1. Rb (Im-3m), at 3 GPa: r2SCAN volume 59 Å³ per atom [experiment: Rb (Im-3m) at ambient pressure: volume = 88.70 Å³/atom (90 K, diffraction)]
2. Hf2MoNbN4 (No. 119): SevenNet-l3i5 (machine-learned potential) volume 11 Å³ per atom
3. zinc-blende GaN (No. 216): PBEsol volume 11 Å³ per atom [experiment: GaN (P63mc): volume = 11.52 Å³/atom (diffraction)]
4. half-Heusler ScAuSn (No. 216), at 1.5 GPa: PBEsol volume 22 Å³ per atom [experiment: ScAuSn (F-43m) at ambient pressure: volume = 22.04 Å³/atom (diffraction)]
5. delafossite CuGaO2 (R-3m), +2.4% uniaxial strain along [0001]: PET-OMat-S+D3(BJ) (machine-learned potential) volume 11 Å³ per atom [experiment: unstrained CuGaO2 (R-3m): volume = 11.32 Å³/atom (diffraction)]
6. BaAu2 (No. 191), under biaxial strain of +0.5% in the (10-10) plane: PBEsol volume 27 Å³ per atom [experiment: unstrained BaAu2 (P6/mmm): volume = 27.44 Å³/atom (diffraction)]
7. body-centered cubic V: optB88-vdW volume 13 Å³ per atom [experiment: volume = 13.86 Å³/atom (diffraction)]
8. HT-LiCoO2: PBEsol volume 8 Å³ per atom [experiment: volume = 8.06 Å³/atom (diffraction)]
9. fcc Ca (No. 225), at 1 GPa: PBE volume 38 Å³ per atom [experiment: Ca (Fm-3m) at ambient pressure: volume = 43.34 Å³/atom (diffraction)]
10. MgZnTe2 (No. 115): PBEsol volume 31 Å³ per atom
11. Mg2Si (No. 225), uniaxial strain ∥ [111]: +2.4%: r2SCAN volume 21 Å³ per atom [experiment: unstrained Mg2Si (Fm-3m): volume = 21.22 Å³/atom (diffraction)]
12. breithauptite (NiSb) (No. 194), at 5 GPa: PBEsol volume 16 Å³ per atom [experiment: NiSb (P63/mmc) at ambient pressure: volume = 17.28 Å³/atom (diffraction)]
13. cubic K3Bi: WC volume 39 Å³ per atom [experiment: K3Bi (P63/mmc): volume = 45.17 Å³/atom (diffraction)]
14. cubic diamond (C), uniaxial strain ∥ [001]: +0.8%: PBEsol volume 6 Å³ per atom [experiment: unstrained C (Fd-3m): volume = 5.67 Å³/atom (323 K, diffraction)]
15. cubic ReO3: r2SCAN volume 13 Å³ per atom [experiment: volume = 13.02 Å³/atom (diffraction)]
16. anatase-type ZrO2 (I41/amd): vdW-DF-cx volume 14 Å³ per atom [experiment: ZrO2 (P21/c): volume = 11.73 Å³/atom (298 K, diffraction)]
17. HfTa2C3 (I4/mmm): PET-OMAD-S (machine-learned potential) volume 11 Å³ per atom
18. zircon-type LuPO4 (I41/amd), at 12 GPa: PET-OMAD-S (machine-learned potential) volume 11 Å³ per atom [experiment: LuPO4 (I41/amd) at ambient pressure: volume = 11.40 Å³/atom (diffraction)]